{"compound": "chalcopyrite silver gallium ditelluride", "method": "BLYP", "volume [Å^3/atom]": 34.1, "expt.": "volume 29.51 Å³/atom (diffraction)"}
{"compound": "C15 NbCo2", "method": "HSE06", "formation energy from the elements [eV/atom]": 0.02, "expt.": "formation enthalpy -13.7 kcal/mol (298 K)"}